Simulation summary

We ran GGA-PBEsol on zirconium chromium nitride (Zr4Cr3N7) (C2/m) (-2% uniaxial strain along [100]) and found that its lattice constant a is 9.487 Å, its lattice constant b is 4.456 Å, its lattice constant c is 7.010 Å, its density is 7.003 g/cm³, its mean distance to the nearest neighbour is 2.099 Å and its shortest distance from Zr to its first shell of neighbours is 2.164 Å. When 1T-TaS2 (P-3m1) (at 4 GPa) is calculated with PBE+D3(BJ), the lattice constant a is 3.282 Å, the lattice constant c is 5.561 Å, the density is 7.844 g/cm³, the mean distance to the nearest neighbour is 2.451 Å, the shortest distance from S to its first shell of neighbours is 2.451 Å and the longest distance from S to its first shell of neighbours is 2.451 Å. Experiment gives TaS2 (1T, P-3m1) at ambient pressure a = 3.365 Å. Experiment gives TaS2 (1s, P-3m1) at ambient pressure a density of 7.16 g/cm³ (x-ray). When lanthanum chromium lead oxide (La3Cr5PbO14) (P321) is calculated with PBE+U, the lattice constant a is 8.168 Å and the lattice constant c is 5.547 Å. We ran GGA-PBE on Ni2LuB2C (I4/mmm) (at 4 GPa) and found that its lattice constant a is 3.448 Å, its lattice constant c is 10.49 Å, its density is 8.686 g/cm³, its mean distance to the nearest neighbour is 1.837 Å, its shortest distance from C to its first shell of neighbours is 1.486 Å and its longest distance from C to its first shell of neighbours is 1.486 Å. In the lab, Ni2LuB2C (I4/mmm) at ambient pressure shows a = 3.463 Å (298 K). When Sn4SiGe3 (Cm) (-1.5% biaxial strain in the (001) plane) is calculated with GGA-PBEsol, the lattice constant a is 15.70 Å, the lattice constant b is 4.213 Å, the lattice constant c is 7.458 Å, the density is 5.431 g/cm³, the mean distance to the nearest neighbour is 2.539 Å and the shortest distance from Si to its first shell of neighbours is 2.445 Å. We ran GGA-PBEsol on strontium hafnium zirconium oxide (Sr2HfZrO6) (Fm-3m) and found that its lattice constant a is 8.230 Å, its density is 6.447 g/cm³ and its mean distance to the nearest neighbour is 2.222 Å. When MgCuCrO4 (Pnma) is calculated with PBE+U, the lattice constant a is 9.609 Å, the lattice constant b is 6.344 Å and the lattice constant c is 5.081 Å. When tantalum tungsten rhenium selenide (TaW2ReSe8) (Pmm2) (-1.6% uniaxial strain along [001]) is calculated with PBE+D3(BJ), the lattice constant a is 3.344 Å, the lattice constant b is 12.47 Å, the lattice constant c is 5.639 Å, the density is 9.655 g/cm³, the mean distance to the nearest neighbour is 2.530 Å and the shortest distance from Se to its first shell of neighbours is 2.511 Å. When Rb4Mn3ZnF12 (Im-3m) is calculated with PBE+U, the lattice constant a is 8.560 Å. When AuNaC2N2 (R-3) (-1% biaxial strain in the (0001) plane) is calculated with r²SCAN, the lattice constant a is 6.411 Å, the lattice constant c is 25.69 Å, the density is 4.445 g/cm³, the mean distance to the nearest neighbour is 1.522 Å, the shortest distance from C to its first shell of neighbours is 1.168 Å and the longest distance from C to its first shell of neighbours is 1.168 Å. When Al2PAs (P3m1) (-2% biaxial strain in the (0001) plane) is calculated with LDA, the lattice constant a is 3.833 Å, the lattice constant c is 19.37 Å, the density is 3.232 g/cm³, the mean distance to the nearest neighbour is 2.361 Å, the shortest distance from Al to its first shell of neighbours is 2.348 Å and the longest distance from Al to its first shell of neighbours is 2.428 Å. When magnesium cadmium zinc oxide (Mg3CdZn4O8) (Pm) (-2% uniaxial strain along [001]) is calculated with GGA-PBEsol, the lattice constant a is 5.714 Å, the lattice constant b is 3.267 Å, the lattice constant c is 10.65 Å, the density is 4.860 g/cm³, the mean distance to the nearest neighbour is 1.973 Å and the shortest distance from Mg to its first shell of neighbours is 1.947 Å. When Hf3SiO8 (Immm) (-1.6% uniaxial strain along [010]) is calculated with GGA-PBEsol, the lattice constant a is 6.193 Å, the lattice constant b is 6.447 Å, the lattice constant c is 6.617 Å, the density is 8.694 g/cm³, the mean distance to the nearest neighbour is 1.901 Å and the shortest distance from Si to its first shell of neighbours is 1.787 Å. We ran GGA-PBEsol on Cs2LiInBr6 (Fm-3m) (at 1.5 GPa) and found that its lattice constant a is 10.59 Å, its density is 4.854 g/cm³, its mean distance to the nearest neighbour is 2.863 Å and its mean distance from the Li site to its 6 nearest neighbours is 2.642 Å. We ran GGA-PBE on lanthanum aluminum gallium oxide (La2AlGaO6) (R-3) (at 15 GPa) and found that its lattice constant a is 5.369 Å, its lattice constant c is 13.01 Å, its density is 7.220 g/cm³ and its mean distance to the nearest neighbour is 1.990 Å. We ran GGA-PBE on yttrium aluminum oxide (YAlO3) (R-3c) (-1% biaxial strain in the (0001) plane) and found that its lattice constant a is 5.246 Å, its lattice constant c is 12.80 Å, its density is 5.352 g/cm³, its mean distance to the nearest neighbour is 1.961 Å, its shortest distance from Y to its first shell of neighbours is 2.233 Å and its longest distance from Y to its first shell of neighbours is 2.233 Å. As measured, unstrained YAlO3 (orthorhombic perovskite, Pnma) has a density of 5.35 g/cm³. When SiC (P63/mmc) is calculated with GGA-PBE, the lattice constant a is 2.872 Å, the lattice constant c is 4.755 Å, the density is 3.921 g/cm³, the mean distance to the nearest neighbour is 2.040 Å, the shortest distance from C to its first shell of neighbours is 2.040 Å and the longest distance from C to its first shell of neighbours is 2.040 Å. As measured, SiC (4H, P63mc) has a density of 3.2 g/cm³. When intermetallic NiCuAl6 (P-6m2) is calculated with LDA, the lattice constant a is 4.205 Å, the lattice constant c is 7.586 Å, the density is 4.061 g/cm³, the mean distance to the nearest neighbour is 2.445 Å, the shortest distance from Ni to its first shell of neighbours is 2.428 Å and the longest distance from Ni to its first shell of neighbours is 2.758 Å. We ran GGA-PBEsol on Na2Au2TeSe (P4mm) (at 1.5 GPa) and found that its lattice constant a is 4.281 Å, its lattice constant c is 7.186 Å, its density is 8.150 g/cm³, its mean distance to the nearest neighbour is 2.872 Å, its shortest distance from Te to its first shell of neighbours is 2.845 Å and its longest distance from Te to its first shell of neighbours is 3.081 Å. We ran GGA-PBEsol on intermetallic MoAl12 (Im-3) and found that its lattice constant a is 7.541 Å, its density is 3.250 g/cm³, its mean distance to the nearest neighbour is 2.715 Å, its shortest distance from Mo to its first shell of neighbours is 2.715 Å and its longest distance from Mo to its first shell of neighbours is 2.715 Å. As measured, it has a = 7.573 Å (powder diffraction) and a density of 3.28 g/cm³ (pycnometric). When Ga3NSe3 (P-62m) (at 3 GPa) is calculated with PBE+D3(BJ), the lattice constant a is 7.234 Å, the lattice constant c is 3.624 Å, the density is 4.652 g/cm³, the mean distance to the nearest neighbour is 2.046 Å, the shortest distance from Ga to its first shell of neighbours is 1.841 Å and the longest distance from Ga to its first shell of neighbours is 1.841 Å. When VCoNiSi3 (R3m) (+2.4% uniaxial strain along [0001]) is calculated with r²SCAN, the lattice constant a is 3.760 Å, the lattice constant c is 38.53 Å, the density is 5.338 g/cm³, the mean distance to the nearest neighbour is 2.321 Å, the shortest distance from V to its first shell of neighbours is 2.306 Å and the longest distance from V to its first shell of neighbours is 2.698 Å. When tin germanide (Sn3Ge5) (Pm) (at 1 GPa) is calculated with r²SCAN, the lattice constant a is 5.984 Å, the lattice constant b is 4.231 Å, the lattice constant c is 16.95 Å, the density is 5.566 g/cm³, the mean distance to the nearest neighbour is 2.534 Å and the shortest distance from Sn to its first shell of neighbours is 2.594 Å. When AgCs2AsCl6 (P4/mmm) (at 6 GPa) is calculated with GGA-PBE, the lattice constant a is 4.971 Å, the lattice constant c is 10.23 Å, the density is 4.343 g/cm³, the mean distance to the nearest neighbour is 2.661 Å and the mean distance from the As site to its 6 nearest neighbours is 2.463 Å. When SrCaTi2O6 (I-42m) (-1.6% biaxial strain in the (001) plane) is calculated with GGA-PBEsol, the lattice constant a is 5.326 Å, the lattice constant c is 7.902 Å, the density is 4.732 g/cm³, the mean distance to the nearest neighbour is 2.046 Å, the shortest distance from O to its first shell of neighbours is 1.926 Å and the longest distance from O to its first shell of neighbours is 1.976 Å. When NbTaV4Ti2Si8 (Amm2) (-2.4% uniaxial strain along [100]) is calculated with GGA-PBEsol, the lattice constant a is 7.772 Å, the lattice constant b is 6.303 Å, the lattice constant c is 9.124 Å, the density is 5.929 g/cm³, the mean distance to the nearest neighbour is 2.548 Å and the shortest distance from Ta to its first shell of neighbours is 2.600 Å. We ran GGA-PBEsol on intermetallic Pt3In5Al (P3m1) and found that its lattice constant a is 4.415 Å, its lattice constant c is 11.13 Å, its density is 10.48 g/cm³, its mean distance to the nearest neighbour is 2.694 Å, its shortest distance from Al to its first shell of neighbours is 2.632 Å and its longest distance from Al to its first shell of neighbours is 2.688 Å. When MoWP2I2 (P-6m2) (at 6 GPa) is calculated with PBE+D3(BJ), the lattice constant a is 3.253 Å, the lattice constant c is 11.96 Å, the density is 9.020 g/cm³, the mean distance to the nearest neighbour is 2.588 Å, the shortest distance from Mo to its first shell of neighbours is 2.410 Å and the longest distance from Mo to its first shell of neighbours is 2.410 Å. We ran GGA-PBE on magnesium cadmium zinc selenide (MgCd2ZnSe4) (I-4) (-2.4% biaxial strain in the (001) plane) and found that its lattice constant a is 5.887 Å, its lattice constant c is 12.41 Å, its density is 4.867 g/cm³, its mean distance to the nearest neighbour is 2.540 Å, its shortest distance from Mg to its first shell of neighbours is 2.577 Å and its longest distance from Mg to its first shell of neighbours is 2.577 Å. We ran GGA-PBEsol on Hf2V3N5 (R-3m) (+1.6% biaxial strain in the (0001) plane) and found that its lattice constant a is 3.074 Å, its lattice constant c is 35.85 Å, its density is 9.848 g/cm³, its mean distance to the nearest neighbour is 2.127 Å, its shortest distance from N to its first shell of neighbours is 2.086 Å and its longest distance from N to its first shell of neighbours is 2.225 Å. When Ti2IrCo2Al (Amm2) (+1.5% biaxial strain in the (100) plane) is calculated with GGA-PBEsol, the lattice constant a is 3.795 Å, the lattice constant b is 3.819 Å, the lattice constant c is 11.00 Å, the density is 9.015 g/cm³, the mean distance to the nearest neighbour is 2.534 Å and the shortest distance from Al to its first shell of neighbours is 2.563 Å. When scandium oxide (Sc2O3) (R-3c) (-2% uniaxial strain along [0001]) is calculated with GGA-PBEsol, the lattice constant a is 5.348 Å, the lattice constant c is 13.87 Å, the density is 3.998 g/cm³, the mean distance to the nearest neighbour is 2.058 Å, the shortest distance from Sc to its first shell of neighbours is 2.058 Å and the longest distance from Sc to its first shell of neighbours is 2.179 Å. When unstrained Sc2O3 (Ia-3) is measured, the density is 3.864 g/cm³ (powder, given as specific gravity).